DFT results

* Ni3Co in P6_3/mmc, +1.2% (0001) biaxial strain: PBEsol+DMFT theoretical band gap 0.00 eV
* LaPtAuZn2 in P4/nmm: PBEsol formation energy -0.65 eV per atom
* In4SnS4 in Pa-3: LDA hole mass (harmonic mean over directions) 0.451 m_e
* Cr4CN in I-4m2: PBEsol density of states within about 0.2 eV of the Fermi level 0.896 states/eV per atom
* C8H4Cl2N2 in C2/c, P = 8 GPa: LDA theoretical band gap 1.72 eV
* C52H46O4 in P-1: r2SCAN+rVV10 (remark: doubtful: the cell isn't fully relaxed) theoretical band gap 2.01 eV
* AgNCO in Pm: RPA@r2SCAN energy relative to the Cmcm order 58.49 meV/atom
* Ir2TiGa in Fm-3m: TM formation energy -0.70 eV per atom
* Mg3IrO6 in R-3, -1% (0001) biaxial strain: OFR2 reflectance at 589 nm 31.39 %, refractive index at 589 nm 1.493, extinction coefficient at 589 nm 1.578, refractive index at 193 nm 1.955, extinction coefficient at 193 nm 1.347
* Mg2ZrCu4Ge in P4/mmm: SOGGA theoretical band gap 0.00 eV
* NaLiZnTe2 in P3m1, +1.5% biaxial strain in the (0001) plane: HSE06 theoretical smallest direct gap 1.668 eV, hole mass (harmonic mean over directions) 0.444 m_e, energy relative to the unstrained cell 2.459 meV/atom, mean in-plane stress, positive in tension 0.996 GPa
* FeCo2Pt5 in Amm2: EAM (force field) volume 13.4 Å³ per atom
* HfO2 in Pca2_1: HISS+SOC theoretical band gap 6.93 eV; vs measured: HfO2 (monoclinic, P21/c): band gap = 5.7 eV
* Zn3Al3Si2TaO14 in P321: PBEsol (remark: doubtful) hole mass (harmonic mean over directions) 6.470 m_e
* In2Te3 in Cmc2_1: HSE06+D3 theoretical smallest direct gap 1.010 eV; vs measured: In2Te3 (F-43m): smallest direct gap = 1.14 eV (298 K)
* A15 V3Ga, ferromagnetic configuration: r2SCAN (remark: doubtful: it includes the strain energy of another functional's geometry) formation energy -0.23 eV per atom
* BaSrCa4P2Bi2 in I4mm: AK13 electron effective mass 2.61 electron masses
* YZr2Rh4Zn in R-3m: r2SCAN volume 17.1 Å³ per atom
* ZrTiZnGa in I-4m2, -1.2% biaxial strain in the (001) plane: PET-OMat-S (machine-learned potential) volume 17.1 Å³ per atom
* Y8CoAg2 in C2/m: r2SCAN lattice constant a 17.44 Å, lattice constant b 5.246 Å, lattice constant c 6.780 Å, density 5.547 g/cm³, mean distance to the nearest neighbour 2.860 Å, β of the conventional cell 107.9 °
* marcasite FeS2 in Pnnm: PBEsol volume 13.0 Å³ per atom; vs measured: volume = 13.61 Å³/atom (diffraction)
* La2PbI2 in R-3m, +1% biaxial strain in the (001) plane: evGW0@r2SCAN onset of strong absorption (10 per μm) 1.164 eV, reflectance at 589 nm 29.08 %, refractive index at 589 nm 2.719, extinction coefficient at 589 nm 1.227, refractive index at 193 nm 1.604, extinction coefficient at 193 nm 1.688
* Na2PtC6N6 in P-31m, +1% biaxial strain in the (0001) plane: r2SCAN (remark: doubtful) hole mass (harmonic mean over directions) 3.127 m_e
* Mo2IrO6 in P-3m1, at 10 GPa: r2SCAN (remark: not the ground state) change in volume -3.110 %
* C6H2F4 in P2_1/c, P = 6 GPa: HSE06+D3(BJ) theoretical band gap 4.64 eV
* Pt2AuCu2Pd3 in C2/m: EAM (force field) volume 14.2 Å³ per atom
* MnPt6In in P4/mmm: r2SCAN density of states within about 0.2 eV of the Fermi level 0.759 states/eV per atom, spin polarisation near the Fermi level 14.43 %, largest spin moment on one atom 4.047 μB
* Ta2Ge in I4/mmm: HSE06 density of states within about 0.2 eV of the Fermi level 0.294 states/eV per atom, mean Fermi velocity 7.447 10⁵ m/s, shear modulus (Hill average) 103.3 GPa, Young's modulus (Hill average) 264.8 GPa, elastic constant C11 313.5 GPa, elastic constant C12 151.4 GPa
* Ba3SrFe2O9 in P-3m1: HSE06 theoretical band gap 2.29 eV
* Sn3Si2 in Imma: r2SCAN volume 28.6 Å³ per atom
* Mo2N in I4_1/amd: SCAN density of states within about 0.2 eV of the Fermi level 0.658 states/eV per atom
* KMg4As3 in R-3m: WC hole mass (harmonic mean over directions) 0.281 m_e